Sc$_{2}$AlGa (P4/mmm) by SG4 => atomic volume 18.5 A^3/atom
Cu$_{2}$SnGeAs$_{4}$ (I-4) by optPBE-vdW => DOS near E$_{F}$ (about ±0.4 eV) 0.462 states/eV per atom, mixing energy relative to CuGeAs$_{2}$ and CuSnAs$_{2}$ in the I-42d structure 2.574 meV atom⁻¹
SrAg$_{2}$SiSTe$_{3}$ (Cm) by DFT (r2SCAN) => m$_{h}$* (harmonic average over directions) 0.542 mₑ
CsTlTaSI$_{5}$ (Imm2) by rMS-RPBEl (remark: doubtful: it relaxed to a cell whose proportions differ from the given one's by over 8%) => ΔE$_{f}$ -0.79 eV/atom
YScO$_{4}$ (Cm), (010) in-plane biaxial strain of +2% by DFT (r2SCAN) (remark: without LO-TO splitting) => highest-frequency Γ mode without LO–TO splitting 915 1/cm
KLi$_{2}$Sb (R-3m) by r2SCAN+D3(BJ) => calculated E$_{gap}$ 1.05 eV
K2Mg3SnP4 (C222) by PBEsol+D3(BJ) => calculated E$_{gap}$ 0.98 eV
Mg2Hg2Se3Te (P3m1), -1% biaxial strain in the (0001) plane by hybrid DFT (HSE06) => atomic volume 29.2 A^3/atom
NaO$_{3}$ (sodium ozonide) (P2$_{1}$) by MS1 => DOS near E$_{F}$ (about ±0.2 eV) 1.154 states/eV per atom
Cd$_{2}$HgSeS$_{2}$ (Imm2) by Stillinger-Weber (force field) => highest Γ-point phonon frequency of the simulation cell 371.9 1/cm
Ga$_{7}$P$_{2}$Bi$_{3}$Sb$_{2}$ (R3m) by DFT (r2SCAN) => atomic volume 27.6 A^3/atom
HP1-SiS2 (P21/c), +2.4% uniaxial strain along [010] by DFT (LDA) => softest optical mode frequency at q = 0 (negative if unstable) 82.09 1/cm
Ba3GaO4F (I4/mcm) by DFT-PBEsol => atomic volume 16.6 A^3/atom
tetragonal tungstic oxide (P4/nmm), shear strain of +3% between the [001] and [110] directions by PET-OMat-S (machine-learned potential) => E$_{strain}$ 3.053 meV atom⁻¹, shear stress τ 2.075 GPa
CoPd2Al3 (P4/mmm) by hybrid DFT (HSE06) (remark: doubtful: it relaxed to a cell whose proportions differ from the given one's by over 8%) => atomic volume 13.5 A^3/atom
NbCuCo$_{4}$ (F-43m) by DFT-PBEsol => DOS near E$_{F}$ (about ±0.2 eV) 1.349 states/eV per atom, degree of spin polarisation around E$_{F}$ -54.42 %, arithmetic mean of the Voigt and Reuss shear moduli 98.84 GPa, VRH Young's modulus 259.3 GPa, elastic stiffness coefficient c$_{11}$ 345.4 GPa, elastic stiffness coefficient c$_{12}$ 171.7 GPa
Sn3Pt2S8Se2 (P3m1) by rVV10 (remark: without LO-TO splitting) => highest-frequency Γ mode without LO–TO splitting 330 1/cm
Hf$_{3}$Zr$_{3}$Rh$_{4}$Cu$_{2}$ (I4/mmm) by r2SCAN+rVV10 => ΔE$_{f}$ -0.61 eV/atom
SrCa$_{3}$Ga$_{2}$ (P4mm) by PET-MAD-S 1.6 (machine-learned potential) => bulk modulus B$_{0}$ 24 GPa
Pd$_{2}$AgSn (P4/mmm) by MACE-MPA-0 (machine-learned potential) (remark: without LO-TO splitting) => highest-frequency Γ mode without LO–TO splitting 143 1/cm
Ca$_{2}$SnO$_{4}$ (calcium orthostannate) (P2$_{1}$/m), at a pressure of 4 GPa by DFT-PBEsol (remark: without LO-TO splitting) => highest-frequency Γ mode without LO–TO splitting 757 1/cm
WMoSe$_{4}$ (Cm) by HISS => calculated E$_{gap}$ 1.60 eV; vs experiment: Mo0.5W0.5Se2 (monolayer, P63/mmc): optical gap = 1.57 eV (monolayer, 300 K, photoluminescence)
cubic hafnium(IV) nitride (I-43d), uniaxial [110] strain of +3%, laterally clamped by PET-OMAD-S (machine-learned potential) => E$_{strain}$ 10.70 meV atom⁻¹, uniaxial stress σ (positive in tension) 9.835 GPa
BaSrBi2O2S3 (Cm) by hybrid DFT (HSE06) => atomic volume 24.0 A^3/atom
Al$_{3}$Ga$_{2}$Sb$_{2}$As$_{3}$ (Cm), (001) in-plane biaxial strain of -0.5% by hybrid DFT (HSE06) => lattice parameter a 13.70 Å, length of lattice vector b 4.133 Å, lattice parameter c 10.16 Å, density ρ 4.558 g cm⁻³, mean nearest-neighbor separation 2.494 Å, shortest Ga–neighbor distance in the first coordination shell 2.452 Å
Ag2CdSiS4 (Pmn21), +1.6% biaxial strain in the (010) plane by DFT (r2SCAN) => atomic volume 22.5 A^3/atom
Rb$_{3}$AuSeS (R3c), with the lattice vectors of K$_{3}$AuSeS by DFT-PBEsol => softest optical mode frequency at q = 0 (negative if unstable) 44.42 1/cm, average ε$_{∞}$ 3.873, long-wavelength index of refraction (isotropic average) 1.968, linear birefringence (e-ray index minus o-ray index) 0.352
Pt$_{2}$NiAl (P4/mmm) by DFT-PBEsol => ΔE$_{f}$ -0.68 eV/atom
In$_{3}$AlP$_{2}$Sb$_{2}$ (Pmm2) by DFT (r2SCAN) => softest optical mode frequency at q = 0 (negative if unstable) 37.12 1/cm, lattice thermal conductivity (κ$_{xx}$ + κ$_{yy}$ + κ$_{zz}$)/3 at 300 K 11.59 W m-1 K-1, isotopically pure lattice thermal conductivity κ$_{pure}$ at 300 K, averaged over x, y and z 11.65 W m-1 K-1
Nb$_{2}$CrMn (Fm-3m), uniaxial strain ∥ [001]: -2% by DFT (r2SCAN) (remark: without LO-TO splitting) => highest-frequency Γ mode without LO–TO splitting 280 1/cm
LiTiPtTl (F-43m) by MACE-MPA-0 (machine-learned potential) => ΔE$_{f}$ -0.44 eV/atom
WCo$_{2}$ (Fd-3m) by DFT (r2SCAN) => DOS near E$_{F}$ (about ±0.2 eV) 0.998 states/eV per atom, degree of spin polarisation around E$_{F}$ -21.73 %, maximum site-projected spin moment 1.886 μ_B